Calculated properties

Within SevenNet-0+D3(BJ) (machine-learned potential), monoclinic gadolinium zirconate [No. 12] is found to have a formation energy of -3.4 eV atom⁻¹.
Gd2MnIr4As3 [P-4m2] was studied in HSE06, where its calculated band gap equals 0.0 eV.
orthorhombic Ag2InAsS4 [No. 39] was studied in GGA-PBEsol, where its formation energy equals -0.2 eV atom⁻¹.
hexagonal U2NiAgSn2 [No. 187] was studied in GGA-PBEsol, where its ρ equals 12.32 g cm⁻³, its mean NN distance equals 2.736 Å, its a-axis length equals 4.866 Å, its lattice constant c equals 5.785 Å and its average nearest-neighbor distance at the 11-coordinate Ag site equals 3.055 Å.
Within r²SCAN, tetragonal NaLiSn4Cl10 [No. 97] (under 2 GPa pressure) is found to have a mean atomic volume of 24 Å3/atom.
Within GAM, GeSc2Te4 [I-4m2] (remark: doubtful) is found to have a mh* (harmonic average over directions) of 0.531 mₑ.
monoclinic ZrWSe4 [No. 10] was studied in HSE06, where its calculated band gap equals 0.0 eV.
orthorhombic HfPdPb [No. 62] was studied in r²SCAN, where its mean atomic volume equals 21 Å3/atom.
orthorhombic silver thioaluminate [No. 33] was studied in r²SCAN (remark: doubtful), where its mh* (harmonic average over directions) equals 1.049 mₑ.
monoclinic zirconium(IV) oxide was studied in r²SCAN, where its electron band mass equals 1.53 mₑ.
Within PET-OMAD-S (machine-learned potential), triclinic In2AlGaS4 [No. 1] is found to have a bulk modulus B of 23 GPa.
Sr4NbSb3O14 [Cm] (-1% biaxial strain in the (001) plane) was studied in SevenNet-l3i5 (machine-learned potential), where its strain energy equals 2.303 meV atom⁻¹ and its mean in-plane normal stress in the tension-positive convention equals -2.569 GPa.
trigonal MgCdHg2Te4 [No. 156] was studied in MACE-MPA-0 (machine-learned potential), where its lowest optical-branch frequency at the BZ center (negative for an imaginary mode) equals 13.02 1/cm.
tetragonal In2CS [No. 122] ([110] axis strained by +4.5%, remaining dimensions unchanged) was studied in MACE-MPA-0 (machine-learned potential), where its strain energy equals 11.16 meV atom⁻¹ and its stress along the uniaxial loading direction (positive for tension) equals 3.591 GPa.
monoclinic SnGeSeTe [No. 6] (under biaxial strain of +3% in the (001) plane) was studied in LDA, where its mean atomic volume equals 27 Å3/atom.
Zn6S2Te3Se [P1] was studied in HSE06, where its maximum first-shell bond length around sulfur equals 2.416 Å.
Within rev-vdW-DF2, C3IN [P21/m] is found to have a mh* (harmonic average over directions) of 1.898 mₑ.
tetragonal Si5C3 [No. 115] (under 6 GPa pressure) was studied in TPSS, where its mean atomic volume equals 11 Å3/atom.
NbAs2 [C2/m] (started as C2/m) was studied in GGA-PBEsol, where its formation energy equals -0.6 eV atom⁻¹.
Within r²SCAN, tetragonal caesium tetrafluoroargentate(III) [No. 123] (using the CsCuF4 cell parameters) is found to have a R at 589 nm of 42.31 %, a 589 nm refractive index of 0.565, an imaginary part of the refractive index at 589 nm of 1.212, a 193 nm refractive index of 1.321 and an imaginary part of the refractive index at 193 nm of 0.049.
orthorhombic CaVO3 [No. 62] was studied in PET-OMAD-S (machine-learned potential), where its mean atomic volume equals 10 Å3/atom.
tetragonal Al2Zr2TeSe [No. 99] (under biaxial strain of +1% in the (110) plane) was studied in PET-OMat-S (machine-learned potential), where its strain energy equals 0.876 meV atom⁻¹ and its mean in-plane normal stress in the tension-positive convention equals 0.642 GPa.
monoclinic Fe2TeSeS2 [No. 6] (under biaxial strain of +1% in the (100) plane) was studied in r²SCAN, where its DOS within ~0.2 eV of EF equals 0.097 states/eV per atom, its strain energy equals 2.510 meV atom⁻¹ and its mean in-plane normal stress in the tension-positive convention equals 2.595 GPa.
Within PBEsol+DMFT, YMn3Ga9 [C2/m] is found to have a largest screened d-shell local moment in the paramagnetic phase of 1.596 μ_B, a highest instantaneous on-site magnetic moment of the d electrons of 2.451 μ_B and a mass enhancement m*/m of 2.718.
rhombohedral MgV2O4 [No. 160] was studied in SCAN+rVV10 (remark: not the ground state), where its highest spin magnetic moment among all atomic sites equals 1.897 μ_B. As measured, MgV2O4 (tetragonally distorted spinel, I-4m2) has an ordered moment of 0.47 μB (for V, neutron diffraction).
GdAg2In [Fm-3m] (+6.75% shear strain between [110] and [001]) was studied in HSE06, where its DOS within ~0.2 eV of EF equals 0.288 states/eV per atom, its spin polarisation of the electronic states near the Fermi level equals -14.37 % and its highest spin magnetic moment among all atomic sites equals 7.113 μ_B.
Within PET-OMat-S (machine-learned potential), CoTiRhSe4 [Cm] (remark: without LO-TO splitting) is found to have a highest-frequency Γ mode without LO–TO splitting of 301 1/cm.
tetragonal ZnCd2Sn3O6 [No. 99] (under 4 GPa pressure) was studied in LDA, where its calculated band gap equals 0.2 eV.
Within HISS, orthorhombic NbGa [No. 62] is found to have a calculated band gap of 0.0 eV.
orthorhombic C2H10N2O5 [No. 18] (under 4 GPa pressure) was studied in rVV10 (remark: doubtful: two programs disagree under rVV10), where its mh* (harmonic average over directions) equals 4.163 mₑ.
Within r²SCAN, monoclinic Na4GaCl5 [No. 12] (under biaxial strain of +2% in the (001) plane) is found to have a mh* (harmonic average over directions) of 2.397 mₑ, a strain energy of 2.300 meV atom⁻¹ and a mean in-plane normal stress in the tension-positive convention of 0.917 GPa.
Within PBEsol+D3(BJ), In4TeSe2S [P3m1] (remark: doubtful: it includes the strain energy of another functional's geometry) is found to have a formation energy of -0.4 eV atom⁻¹.